Simulation summary

Calculations on trigonal Pb₅ZnSeTe₅ (space group P3m1) with HSE yield a V/N of 32.7 Å³/atom.
With PBEsol+D3(BJ), we obtain for Sr4In6O12S (space group I-43m) a V/N of 21.9 Å³/atom.
With r²SCAN, we obtain for trigonal TiNbC (space group P3m1) (P3m1-type order, 25% pairs of dissimilar atoms) a V/N of 13.6 Å³/atom.
With r²SCAN, we obtain for CuWS4 (space group P2/c) (at 4 GPa) a V/N of 17.4 Å³/atom.
With MACE-MPA-0 (machine-learned potential), we obtain for hexagonal CaAs (space group P6̄2m) a V/N of 26.5 Å³/atom. Measurements on it find a volume of 26.39 Å³/atom (diffraction).
Calculations on rhombohedral Al₆O (space group R3̄m) with GGA-PBEsol yield a V/N of 21.4 Å³/atom.
Calculations on PCl5 (space group P4/nmm) with r²SCAN+D3(BJ) yield a V/N of 26.2 Å³/atom.
With GGA-PBEsol, we obtain for monoclinic FeCo₃Pd₄Ni₆ (space group Pm) a V/N of 11.9 Å³/atom.
With DFT-LDA, we obtain for Cd2La3YO8 (space group Amm2) a V/N of 14.8 Å³/atom.
Calculations on monoclinic GaAlPSb (space group P2/m) with MS0 yield a V/N of 25.2 Å³/atom.
Calculations on tetragonal PbZnSe₂ (space group P4/mmm) with SOGGA yield a V/N of 23.4 Å³/atom.
With GGA-PBEsol, we obtain for Mn2Au5 (space group C2/m) (spins ferromagnetic) a V/N of 16.4 Å³/atom. In experiments on Mn2Au5 (C2/m), the volume is 16.67 Å³/atom (diffraction).
Calculations on rhombohedral RbNa₂Ag₃P₂ (space group R3̄m) with GGA-PBEsol yield a V/N of 23.1 Å³/atom.
With MACE-MPA-0 (machine-learned potential), we obtain for Sr2NiCu (space group P63/mmc) a V/N of 30.7 Å³/atom.
Calculations on Ni2Ag2Cu3Al3 (space group Cm) (at 3 GPa) with GGA-PBEsol yield a V/N of 13.4 Å³/atom.
Calculations on orthorhombic Zr₂IrAu (space group Pmc2₁) with r²SCAN yield a V/N of 19.4 Å³/atom.
Calculations on rhombohedral lithium metaniobate (space group R3m) with MACE-MPA-0 (machine-learned potential) yield a V/N of 13.1 Å³/atom. In the lab, LiNbO3 (R3c) shows a volume of 10.61 Å³/atom (293 K, diffraction).
With HSEsol+SOC, we obtain for rhombohedral KRhS₂ (space group R3m) a V/N of 19.4 Å³/atom.
Calculations on Ti2AuAg (space group Pmm2) with GGA-PBEsol yield a V/N of 16.4 Å³/atom.
Calculations on orthorhombic RuCo₄Al₅ (space group Cmmm) with r²SCAN yield a V/N of 11.7 Å³/atom.
With r²SCAN, we obtain for orthorhombic NaAg₃HfS₄ (space group Imm2) a V/N of 26.4 Å³/atom.
With r²SCAN+rVV10, we obtain for monoclinic Cs₂PtIClBr₂ (space group Pm) a V/N of 40.2 Å³/atom.
Calculations on monoclinic MgCdScN (space group Pm) (Pm-type order, 33% pairs of dissimilar atoms) with PET-OMAD-S (machine-learned potential) yield a V/N of 17.7 Å³/atom.
Calculations on tetragonal Y₅NiSe₄ (space group I4/m) with MACE-MPA-0 (machine-learned potential) yield a V/N of 24.2 Å³/atom.